First-principles data

r2SCAN meta-GGA predicts that a (0001) slab of ScNi₂In₂ (space group P3̄m1, No. 164) (NSP calculation) has a work function of 4.13 eV.
r2SCAN meta-GGA predicts that the (010) surface of Ti11Co4Ga9 (space group Cmmm) has a work function of 4.64 eV.
r2SCAN meta-GGA predicts that a (0 0 1) slab of VNiSi (space group Pnma, No. 62) has a work function of 4.19 eV.
r2SCAN meta-GGA gives a (1 0 0) slab of Ti₆MoRh₅ (space group Cmmm, No. 65) a work function of 4.45 eV.
r2SCAN meta-GGA predicts that a (1 1 0) slab of Sc₃GaC (space group Pm3̄m, No. 221) has a work function of 2.40 eV.
r2SCAN+rVV10 predicts that the (023) surface of AgTe5 (space group Cmcm) has a work function of 5.10 eV.
r2SCAN meta-GGA predicts that a (1 1 3) slab of ZrNbAl₆ (space group P4/mmm, No. 123) has a work function of 3.95 eV.
r2SCAN+rVV10 predicts that a (0001) slab of Sc₅As₄Te (space group P6₃/mmc, No. 194) has a work function of 4.50 eV.
r2SCAN meta-GGA gives a (0001) slab of Rh₂PtSn₄ (space group R3̄m, No. 166) a work function of 4.01 eV.
r2SCAN+rVV10 predicts that a (2 0 1̄) slab of Ni₇PtSi₈ (space group P1̄, No. 2) (NSP calculation) has a work function of 5.02 eV.
r2SCAN meta-GGA gives a (1 1 0) slab of Zr₂TcAl (space group Fm3̄m, No. 225) a work function of 4.15 eV.
r2SCAN meta-GGA gives a (1 0 2) slab of Ba₄Pd (space group P2/m, No. 10) a work function of 2.31 eV.
r2SCAN+D4 predicts that a (0001) slab of 1T-tantalum disulfide has a work function of 5.17 eV. Experiment gives TaS2 (P-3m1) a work function of 5.2 eV.
r2SCAN meta-GGA predicts that a (2 1 1) slab of CrCoGa₂ (space group Fm3̄m, No. 225) has a work function of 4.41 eV.
r2SCAN+rVV10 gives a (1 0 0) slab of β-dimolybdenum nitride a work function of 4.06 eV. Experiment gives Mo2N (phase not stated) a work function of 5.33 eV.
r2SCAN meta-GGA predicts that a (3 1 0) slab of antiperovskite Ni₃CdN (NSP calculation) has a work function of 4.60 eV.
r2SCAN meta-GGA gives the (10-10) surface of Zr2SbP (space group P63/mmc) a work function of 4.20 eV.
r2SCAN meta-GGA gives a (011̄2) slab of K₄Au₇Ge₂ (space group R3̄m, No. 166) a work function of 2.72 eV.
r2SCAN meta-GGA predicts that a (101̄2) slab of Ta₂Ni₃Ge (space group P6₃/mmc, No. 194) has a work function of 4.04 eV.
r2SCAN meta-GGA gives the (10-12) surface of Mn4FeGe3 (space group P-31m) a work function of 4.39 eV.
RPBE gives the (112) surface of NiGe2 (space group Cmce) (no spin) a work function of 4.45 eV.
r2SCAN meta-GGA predicts that a (1 1 0) slab of Heusler CuAuZn₂ has a work function of 4.80 eV.
r2SCAN meta-GGA predicts that the (105) surface of ThSi2-type YSi2 (space group I41/amd) has a work function of 3.84 eV. As measured, YSi2 (phase not stated) has a work function of 3.26 eV.
r2SCAN meta-GGA predicts that a (2 0 1̄) slab of HfZr₄O (space group C2/c, No. 15) has a work function of 4.19 eV.